First-principles data

Within DFT-r2SCAN, GaNbO4 (P-4m2) is found to have a volume of 10.2 Å³ per atom. Measurements on GaNbO4 (C2) find a volume of 12.59 Å³/atom (diffraction). Within DFT-PBEsol, rhombohedral WLiO2 (R-3m) is found to have a density of states within about 0.2 eV of the Fermi level of 0.210 states/eV per atom and a mean Fermi velocity of 7.269 10⁵ m/s. Within PET-OMAD-S (machine-learned potential), monoclinic Na2H2OS (Pm) is found to have a volume of 14.1 Å³ per atom. monoclinic ordered Ge0.5Si0.5O2 (P21) (+1.6% biaxial strain parallel to (001), zero out-of-plane strain) was studied in revPBE+D3(BJ) (remark: doubtful), where its hole mass (harmonic mean over directions) equals 2.886 m_e.